## KCrTe2 (space group R-3m)
r2SCAN results
hole mass in the heaviest direction: 4.37 mₑ
holes' distance to the next band at their edge: 0.00 eV
electrons' least distance to the next band, among the states near their edge: 0.58 eV
holes' least distance to the next band, among the states near their edge: 0.00 eV

## AuRbBr$_{4}$ (space group #14)
r2SCAN results
volume: 35 Å³ per atom
experimental value: volume = 33.87 Å³/atom (diffraction)

## NaBeAs (space group P63/mmc)
r2SCAN+rVV10 results
remark: without LO-TO splitting
highest zone-center phonon frequency: 586 cm⁻¹

## Be2ThB2O7 (space group Pmn21)
PBEsol results
volume: 8 Å³ per atom

## NaPb2SbTe4 (space group Cm)
r2SCAN, of the electrons alone results
birefringence: 0.533
refractive index: 4.394

## CaNaP (space group #189)
DD-RSH-CAM results
calculated band gap: 2.3 eV

## M'-TaLuO$_{4}$ (space group #13)
r2SCAN results
electronic permittivity by r2SCAN: 4.40
experimental value: electronic permittivity = 4.18 (M'-type fergusonite, P2/a, ceramic, 300 K, infrared reflectivity fit)

## wurtzite-derived Zn$_{2}$SbN$_{3}$ (space group #36)
r2SCAN+rVV10 results
formation energy: 0.0 eV per atom

## Nb2Pd (space group I4/mmm)
r2SCAN results
density: 9.39 g/cm³
energy above competing phases: 234 meV/atom
cohesive energy: 5.67 eV/atom
states at Fermi level: 1.36 per eV per atom

## Rb2Sn2Te3 (space group I213)
PBE results
volume: 52 Å³ per atom

## AgAuO3 (space group Cc)
HSE06 results
calculated least direct gap: 1.91 eV
calculated band gap with spin-orbit coupling: 1.58 eV

## HfSrN$_{2}$ (space group #194)
r2SCAN+rVV10 results
lowest optical vibration at Γ: 57 cm⁻¹
highest vibration at Γ, with the longitudinal shift: 627 cm⁻¹
mean frequency of the polar vibrations: 138 cm⁻¹

## ReLi$_{2}$Na$_{3}$O$_{6}$ (space group #12)
an optimally tuned hybrid (PBE-based) results
tuned share of exact exchange at short range: 22.1 %
spread of the Wannier function that it's tuned on: 2.89 Å²

## InPd$_{2}$Tb$_{2}$ (space group #127)
a learned potential, at 300 K with vibrations, on a structure that the potential relaxed and DFT didn't results
volume at 300 K with vibrations by a learned potential: 21.86 Å³ per atom

## Cu$_{2}$H (space group #164)
vdW-DF3-opt2 results
net magnetic moment: 0.0 μB per atom

## Pb$_{3}$Tl$_{3}$Sr$_{2}$ (space group #187)
PBEsol results
volume: 30 Å³ per atom

## LiNiRhGe (space group F-43m)
r2SCAN results
resistivity at 300 K of a square wire 8 nm wide in r2SCAN: 29.4 μΩ cm

## BiLiO$_{2}$ (space group #49)
r2SCAN results
mean electron effective mass: 0.32 electron masses

## LiMgAl2 (space group F-43m)
r2SCAN results
density: 2.03 g/cm³
energy above competing phases: 98 meV/atom
cohesive energy: 2.62 eV/atom
states at Fermi level: 0.39 per eV per atom

## ReTlO$_{4}$ (space group #4), no spin
r2SCAN results
volume: 19 Å³ per atom
experimental value: ReTlO4 (P21/c): volume = 18.22 Å³/atom (diffraction)

## Rb2KLuF6 (space group P21/c)
r2SCAN+rVV10 results
net magnetic moment: 0.0 μB per atom

## Pd$_{2}$MgLi (space group #225)
r2SCAN results
resistivity at 300 K: 3 μΩ cm

## NaCa2N (space group P63/mmc)
r2SCAN results
phonon-limited resistivity at 300 K along the best direction in r2SCAN: 5.18 μΩ cm
ratio of the highest to the lowest resistivity by direction in r2SCAN: 33.19
phonon-limited resistivity at 77 K by Ziman's formula in r2SCAN: 1.09 μΩ cm
rise of the phonon-limited resistivity with temperature at 300 K in r2SCAN: 0.38 % per K
Drude lifetime of the electrons at 300 K in r2SCAN: 46.8 fs
plasma energy in r2SCAN: 3.70 eV

## BaTaVO6 (space group Pc)
r2SCAN results
hydrostatic piezoelectric coefficient: 15.9 pC/N
largest piezoelectric shear coefficient: 53.0 pC/N
largest coupling of a shear thickness vibration: 21.1 %